Calculations on AgCrF3 (space group I4/mcm) (spins ferromagnetic) with LDA yield an atomic volume of 12.1 Å³ per atom.
With GGA-PBEsol, we obtain for NiMgH2 (space group P4/mmm) (biaxially strained by +2% in the (001) plane) an atomic volume of 8.5 Å³ per atom.
Calculations on Mg3H4Se5 (space group P-3m1) (P = 4 GPa) with LDA yield an atomic volume of 15.8 Å³ per atom.
With PBE+D3(BJ), we obtain for Ga2AlBi3 (space group P63mc) an atomic volume of 32.6 Å³ per atom.
Calculations on TaTi2N3 (space group P-6m2) with GGA-PBE yield an atomic volume of 10.3 Å³ per atom.
Calculations on VNa3As2Cl2 (space group Fmm2) (P = 2 GPa) with PET-OMAD-S+D3(BJ) (machine-learned potential) yield an atomic volume of 20.5 Å³ per atom.
Experimentally, CuScO2 (P63/mmc) has a volume of 12.78 Å³/atom (11 K, diffraction). With GGA-PBE, we obtain for CuScO2 (space group P3m1) an atomic volume of 12.0 Å³ per atom.
With Stillinger-Weber (force field), we obtain for Zn5Hg3S8 (space group P3m1) an atomic volume of 21.7 Å³ per atom.
In experiments on Cu3Pd (P4/mmm), the volume is 12.50 Å³/atom (diffraction). Calculations on Cu3Pd (space group Pmmm) with PET-OMat-S (machine-learned potential) yield an atomic volume of 12.8 Å³ per atom.
Calculations on Ga3N2P (space group P3m1) with r²SCAN yield an atomic volume of 14.1 Å³ per atom.
With r²SCAN, we obtain for V4HfC3 (space group P6_3/mmc) (uniaxial [0001] strain of +2%) an atomic volume of 11.3 Å³ per atom.
With PET-OMat-S (machine-learned potential), we obtain for Co2RuNb (space group Pmm2) (uniaxial [100] strain of +0.5%) an atomic volume of 13.1 Å³ per atom.